{"compound": "orthorhombic germanium diselenide (GeSe2)", "space_group": "Fdd2, no. 43", "method": "PBE", "ΔHf [eV per atom]": -0.27, "experimental value": "GeSe2 (phase not stated): formation enthalpy = -90 kJ/mol, or -0.311 eV/atom (298 K)"}
{"compound": "monoclinic ordered AlSb0.4P0.4As0.2", "space_group": "C2, no. 5", "method": "r2SCAN", "remark": "doubtful: it includes the strain energy of another functional's geometry", "ΔHf [eV per atom]": -0.49}
{"compound": "orthorhombic ordered Hf0.5Zr0.5SnS4", "space_group": "C222, no. 21", "method": "r2SCAN", "ΔHf [eV per atom]": -0.98}
{"compound": "orthorhombic ordered Ti0.5Hf0.5O2", "space_group": "Pmn21, no. 31", "method": "revTPSS", "remark": "doubtful: it includes the strain energy of another functional's geometry", "ΔHf [eV per atom]": -3.13, "experimental value": "HfTiO4 (orthorhombic alpha-PbO2 type, disordered, Pbcn): formation enthalpy = -2034 kJ/mol (powder, 298 K, oxide-melt solution calorimetry with tabulated oxide enthalpies)"}
{"compound": "rhombohedral GST124 (GeSb2Te4)", "space_group": "R3m, no. 160", "method": "LDA", "remark": "doubtful: it includes the strain energy of another functional's geometry", "ΔHf [eV per atom]": -0.05, "experimental value": "GeSb2Te4 (layered tetradymite-like, R-3m): formation enthalpy = -79.14 kJ/mol (298 K, silver-saturated, extrapolated from 455-505 K, EMF of galvanic cells)"}
{"compound": "cubic Au3 W1", "space_group": "Fm-3m, no. 225", "method": "TPSS", "ΔHf [eV per atom]": 0.54}
{"compound": "tetragonal Pt1 Si3 Sm1", "space_group": "I4mm, no. 107", "method": "PET-OMat-S (machine-learned potential)", "ΔHf [eV per atom]": -0.77}
{"compound": "monoclinic Al1 Ga1 In1 N3", "space_group": "P21, no. 4", "method": "LDA", "ΔHf [eV per atom]": -0.90}
{"compound": "In2AlGaO6", "space_group": "Cm", "method": "MACE-MPA-0+D3(BJ) (machine-learned potential)", "ΔHf [eV per atom]": -2.21}
{"compound": "monoclinic Ir1 Pd2 Pt1 Si4", "space_group": "Pm, no. 6", "method": "r2SCAN", "ΔHf [eV per atom]": -0.65}
{"compound": "ordered Hf0.5Zr0.5PI0.75Cl0.25", "system": "2D slab", "method": "MACE-MPA-0+D3(BJ) (machine-learned potential)", "ΔHf [eV per atom]": -0.89}
{"compound": "rhombohedral dimolybdenum nitride (Mo2N)", "space_group": "R-3m, no. 166", "method": "PBE", "ΔHf [eV per atom]": -0.26, "experimental value": "Mo2N (I41/amd): formation enthalpy = -81.89 kJ/mol (powder, 298 K, combustion calorimetry)"}